Calculated properties

DFT-HSE06 gives Cl3FRbSb (P21/m, No. 11) a calculated smallest direct band-gap energy Eg,dir of 3.55 eV.
a learned potential, quasi-harmonic to first order, on a structure that the potential relaxed and DFT didn't gives Ca4Ni7Ge6 (Im-3m) a direction-averaged linear CTE at room temperature (MLIP) of 17.3 ppm/°C, a mean αL (ML potential, 300–1000 K) of 17.9 ppm/°C, a thermodynamic Grüneisen parameter at room temperature computed with a machine-learned interatomic potential of 1.81, a thermal pressure coefficient at room temperature from a machine-learning potential of 4.30 MPa/K, a linear thermal expansion coefficient along the a axis at room temperature from a machine-learning potential of 17.3 ppm/°C and a b-axis CTE at room temperature (ML potential) of 17.3 ppm/°C.
DFT-r2SCAN gives HfO25Ta10 (P-4m2, No. 115) an average volume per atom of 14 A^3/atom.
r2SCAN+rVV10 gives cesium tetrachlorogallate (Pnma, No. 62) a mass density of 3.04 g/cm^3, a signed distance to the hull of all other phases (positive above) of -73 meV per atom and an E_coh of 3.36 eV/atom.
r2SCAN, static, by perturbation theory predicts that sodium bismuth titanate (R3, No. 146) has a powder d_eff in the static limit of 17.95 pm/V and a static second-harmonic d coefficient for like polarizations in the most favorable direction of 28.34 pm/V.
DFT-r2SCAN predicts that vacancy-ordered double perovskite Cs2PtCl6 (Fm-3m) has an average volume per atom of 31 A^3/atom. As measured, it has a volume of 29.35 Å³/atom (diffraction).
r2SCAN's bands fitted to HSE06's (with spin-orbit coupling) gives BiBr6Cs2Li (P-3m1, No. 164) (temperature: 300, bands: hse06, carriers: holes, doping: 19) a SOC-included HSE06 gap of the input bands of 3.04 eV.
r2SCAN+rVV10 gives Cd5Te4Cl2 (C2/c) a signed distance to the hull of all other phases (positive above) of 19 meV per atom.
DFT-r2SCAN gives AuCsRb (Cmcm, No. 63) a spectral width of the transparent region above the lowest plasmon frequency of 1.32 eV, a width of the hyperbolic energy window of 0.00 eV, a C*ab of 19, a CIELAB lightness of 30, an a* of 19 and a CIELAB b* of 3.
an independent-particle absorption spectrum (r2SCAN, shifted to HSE06's gap) predicts that F5InSn2 (P-1, No. 2) has a birefringence Δn at 589 nm of 0.162, a n(589 nm) of 1.98 and a calculated absorption onset offset E_onset − Eg of 0.28 eV.
r2SCAN+rVV10, averaged at 300 K predicts that Ba2ZnTeO6 (Fm-3m) has a mean hole effective mass mh* of 2.17 m_0.
r2SCAN+rVV10 gives AlH6NaOs (F-43m, No. 216) a formation energy from the elements of 0.0 eV/atom.